DFT results

Pb3Zn2S5 (R3m) was studied in r2SCAN+rVV10, where its calculated smallest direct gap equals 1.407 eV. BaYb2NiO5 (No. 71) (+1.5% [001] uniaxial strain, lateral dimensions fixed) was studied in HSE (remark: 4f levels left out), where its calculated band gap equals 3.43 eV. Within r²SCAN, C12H28NiP2Se4 (No. 14) (under an applied pressure of 1.5 GPa) (remark: doubtful) is found to have a hole mass (harmonic mean over directions) of 7.526 m_e. Within r2SCAN+SOC, Ba4Zr3S10 (I4/mmm) (+3% uniaxial strain along [110]) is found to have an energy relative to the unstrained cell of 6.279 meV/atom and a uniaxial stress, positive in tension of 2.518 GPa. Pb2SnHgS4 (No. 10) (constrained to the Pb2SnHgSe4 lattice) was studied in HSE, where its calculated band gap equals 0.00 eV. Within r2SCAN+D3(BJ), HfSn3TeS7 (No. 6) is found to have a density of 5.036 g/cm³, a mean distance to the nearest neighbour of 2.574 Å, a lattice constant a of 8.935 Å, a lattice constant b of 3.655 Å, a lattice constant c of 8.963 Å and a β of the conventional cell of 92.78 °. Within GFN1-xTB (tight binding), AlB6As7 (No. 146) is found to have a hole mass (harmonic mean over directions) of 0.200 m_e, a shear modulus (Hill average) of 98.85 GPa, a Young's modulus (Hill average) of 239.2 GPa, an elastic constant C11 of 279.2 GPa and an elastic constant C12 of 68.96 GPa. Within DFT-LDA, MgCr5Se8 (F-43m) is found to have a volume of 20.1 Å³ per atom. Within r2SCAN+D3(BJ), VTiMoS6 (P3m1) (on the lattice of WTiMoS6) is found to have a net magnetic moment of 0.11 μB per atom. AgSn2Sb (No. 166) (biaxial ε∥ = -1%, (0001) plane) was studied in GGA-PBEsol, where its density of states within about 0.2 eV of the Fermi level equals 0.428 states/eV per atom, its mean Fermi velocity equals 9.536 10⁵ m/s, its energy relative to the unstrained cell equals 0.565 meV/atom and its mean in-plane stress, positive in tension equals -0.345 GPa. Within LDA+U, neptunyl fluoride (NpO2F2) (No. 166) (remark: doubtful) is found to have a calculated band gap of 0.00 eV. Within GGA-PBEsol, Ta2Co3Cu (R-3m) is found to have a volume of 12.4 Å³ per atom. K2NaFeBr6 (No. 225) was studied in PET-OMat-S (machine-learned potential) (remark: not the ground state), where its formation energy equals -1.29 eV per atom. AgNiS2 (P63/mmc) was studied in GGA-PBEsol, where its density of states within about 0.2 eV of the Fermi level equals 0.604 states/eV per atom. Within rev-vdW-DF2, BaSrSbCl (R3m) is found to have an elastic constant C33 of 25.55 GPa, an elastic constant C44 of 15.97 GPa, a Poisson's ratio (Hill average) of 0.271, a longitudinal speed of sound in a polycrystal of 3.107 km/s, a transverse speed of sound in a polycrystal of 1.741 km/s and an elastic Debye temperature of 172.0 K. Pb3Zn4Te7 (No. 8) was studied in HSE, where its lattice constant a equals 14.84 Å, its lattice constant b equals 4.447 Å, its lattice constant c equals 15.12 Å, its density equals 5.912 g/cm³, its mean distance to the nearest neighbour equals 2.742 Å and its β of the conventional cell equals 90.65 °. Within HSE, BaSrGeS4 (No. 11) is found to have a volume of 26.9 Å³ per atom. Within HSE, SrLi2Y3S6 (No. 12) is found to have a lowest optical phonon at the zone centre (negative if imaginary) of 67.15 cm⁻¹. Within r²SCAN, In6GaAs6Sb (No. 160) is found to have a density of 5.510 g/cm³, a mean distance to the nearest neighbour of 2.635 Å, a lattice constant a of 4.322 Å, a lattice constant c of 74.32 Å and a mean distance from the As site to its 4 nearest neighbours of 2.639 Å. Within HSE12s, K2Sb2SSe3 (No. 1) (under an applied pressure of 8 GPa) is found to have a calculated band gap of 1.03 eV. Within r2SCANh, NaAu3HfTe4 (No. 215) (biaxially strained by +3.6% in the (001) plane, cell otherwise fixed) is found to have a calculated smallest direct gap of 1.508 eV. Sc3Ni2Ag (No. 123) (biaxial ε∥ = +2.4%, (100) plane) was studied in r²SCAN, where its density of states within about 0.2 eV of the Fermi level equals 0.701 states/eV per atom, its energy relative to the unstrained cell equals 7.995 meV/atom and its mean in-plane stress, positive in tension equals 3.179 GPa. zircon scandium vanadate (uniaxial strain ε = -2.4% along [001]) was studied in PET-MAD-S 1.6 (machine-learned potential), where its volume equals 11.6 Å³ per atom. Measurements on unstrained ScVO4 (I41/amd) find a volume of 11.79 Å³/atom (296 K, diffraction). Fe7Co (No. 139) was studied in HSE12s, where its net magnetic moment equals 2.75 μB per atom. FeNi4Cu2 (No. 12) was studied in r²SCAN, where its calculated band gap equals 0.00 eV. Within HSE06+D3, AlGaS2Se (No. 36) (biaxially strained by +1.6% in the (010) plane, cell otherwise fixed) is found to have a mean distance to the nearest neighbour of 2.317 Å, a shortest distance from Ga to its first shell of neighbours of 2.238 Å and a longest distance from Ga to its first shell of neighbours of 2.388 Å. Co8Mn3FeGa4 (No. 221) was studied in SevenNet-0 (machine-learned potential), where its bulk modulus equals 179 GPa. Within r2SCAN+D3(BJ), C14H12O8S4 (No. 2) (uniaxial strain ε = -0.5% along [001]) (remark: doubtful) is found to have a mean electron effective mass of 3.14 electron masses. LaCuSe (No. 129) was studied in r²SCAN, where its density equals 6.153 g/cm³, its mean distance to the nearest neighbour equals 2.945 Å, its lattice constant a equals 4.812 Å, its lattice constant c equals 6.561 Å and its mean distance from the Cu site to its 10 nearest neighbours equals 3.186 Å. ZrRuSi (No. 62) was studied in r²SCAN, where its formation energy equals -0.99 eV per atom. Within LDA+SOC, Hf3Co6B3Si2Ge (Fmm2) (-0.75% biaxial strain in the (001) plane) is found to have a volume of 11.2 Å³ per atom. Sr6TeS4Se (No. 12) was studied in GGA-PBEsol, where its hole mass (harmonic mean over directions) equals 0.482 m_e.